First-principles data

Within r2SCAN meta-GGA, cubic Ba₈Hf₃Sb₄O₂₄ in No. 221 is found to have a net moment of 0.00 μB per atom. Within r2SCAN+rVV10, orthorhombic GaCl₂F in No. 71 is found to have a shear modulus of 25 GPa and a Young's modulus of 60 GPa. Within r2SCAN+D4, monoclinic Lu₈Hf₃Se₁₈ in No. 12 is found to have a volume of 26.8 Å³ per atom. Within r2SCAN meta-GGA, hexagonal W₂AlC in No. 187 is found to have a net moment of 0.00 μB per atom. The (331) surface of Ta2NbRu in Fm-3m was studied in r2SCAN meta-GGA, where its surface energy equals 2.95 J/m². Within r2SCAN meta-GGA, trigonal La₄IrCu₂Si₃HBr in No. 156 is found to have a volume of 21.7 Å³ per atom. Within r2SCAN+rVV10, trigonal In in No. 164 is found to have a volume of 27.6 Å³ per atom. In experiments on In (I4/mmm), the volume is 26.02 Å³/atom (diffraction). rhombohedral Sc₂C in No. 166 was studied in r2SCAN meta-GGA, where its shear modulus equals 49 GPa and its Young's modulus equals 123 GPa.